Simulation summary

ordered WS1.5Te0.5 (Imm2) by r²SCAN+rVV10 -> directionally averaged hole effective mass (harmonic mean) 1.550 mₑ
AuN2Ti3 (P63/mmc) by r2SCAN meta-GGA -> lattice constant a 3.037 Å, lattice parameter c 18.16 Å, crystallographic density Dx 8.437 g cm⁻³, avg. NN distance rNN 2.197 Å
ordered In0.2Ga0.4Al0.4N (Imm2) by GGA-PBEsol -> static dielectric constant 10
famatinite-type AsCu3Se4, +1.6% uniaxial deformation along [001], cell otherwise fixed by GGA-PBEsol -> lowest zone-center optical phonon frequency (negative if imaginary) 64.67 cm-1
MoPdGe (P-62m) by r²SCAN+SOC -> formation energy per atom -0.1 eV per atom
GaO4Ta (F-43m) by MACE-MPA-0 (machine-learned potential) -> aggregate compressional wave velocity VP 5.485 km s⁻¹, isotropic aggregate VS 2.215 km s⁻¹, Debye temperature (elastic) 253.0 K
Co2GaY3 (P4/mmm) by AM05 -> electronic DOS in a window of about ±0.2 eV centered on the Fermi energy 0.619 states/eV per atom, spin polarization near EF 9.76 %, largest on-site spin moment 0.673 μB
AgBS2 (C2/c) by HSE06+D3 (remark: without LO-TO splitting) -> ω_max(Γ) 843 cm-1
MgZnAl (I4mm) by r2SCAN meta-GGA -> formation energy per atom 0.0 eV per atom
Al2MgTe4 (P-42m), with the lattice vectors of MgGa2Te4 by r2SCAN meta-GGA -> calculated energy band gap 2.0 eV
GaNiPdTi (F-43m) by DFT-LDA -> mean atomic volume 13 Å3/atom
Ba2CdO6Se (Fm-3m) by HSE06 hybrid DFT -> formation energy per atom -1.7 eV per atom
RhScTi (P-62m) by r2SCAN meta-GGA (remark: doubtful) -> phonon-limited basal-plane resistivity at 300 K 284.7 μΩ·cm, phonon contribution to the c-axis resistivity at 300 K 92.83 μΩ·cm, e-ph coupling constant 1.231, electron mean free path λ (300 K) 1.071 nm
CdPbSe2 (Pmc21) by DFT-LDA -> effective mass of electrons 0.48 mₑ
ordered K1.5Na0.5ZnSe2 (Cm) by PET-MAD-S 1.6 (machine-learned potential) -> formation energy per atom -1.2 eV per atom
GaAl5PAs5 (P3m1), +2.4% biaxial strain in the (0001) plane by HSE06 hybrid DFT -> calculated energy band gap 1.8 eV
Al2HfO6Sr (R3) by mBEEF -> calculated minimum vertical band gap 5.518 eV
Ge3PbSc4 (Cm) by GGA-PBEsol -> mean atomic volume 20 Å3/atom
CoO6P2 (P-31m), with the lattice vectors of CoAs2O6 by r2SCAN meta-GGA -> avg. NN distance rNN 1.820 Å, average P-site bond length (6 nearest neighbors) 1.769 Å
ordered Si0.5Ge0.5 (P-6m2), +1% (0001) biaxial strain by PBEsol on HSE06 bands + spin-orbit coupling -> isotropically averaged electron mobility μe at 300 K 232.5 cm²/Vs, average electron mobility μe parallel to the strain plane at 300 K 299.0 cm²/Vs, electron mobility perpendicular to the strained plane at 300 K 99.67 cm²/Vs, out-of-plane hole mobility at 300 K (normal to the strain plane) 1707 cm²/Vs
PdSe2Cl6 (P-1), at 4 GPa by rVV10 -> mean atomic volume 23 Å3/atom; vs experiment: PdSe2Cl6 (C2/c) at ambient pressure: volume = 26.91 Å³/atom (diffraction)
BaMgO2 (P4/nmm) by GGA-PBEsol -> formation energy per atom -2.7 eV per atom
ordered In0.25Ga0.5Al0.25P (R3m) by r2SCAN meta-GGA -> crystallographic density Dx 3.881 g cm⁻³, avg. NN distance rNN 2.382 Å, lattice constant a 3.937 Å, lattice parameter c 38.73 Å, average P-site bond length (4 nearest neighbors) 2.416 Å
BiBrCl5Li2Rb (P1) by DFT-LDA (remark: doubtful: it includes the strain energy of another functional's geometry) -> formation energy per atom -1.7 eV per atom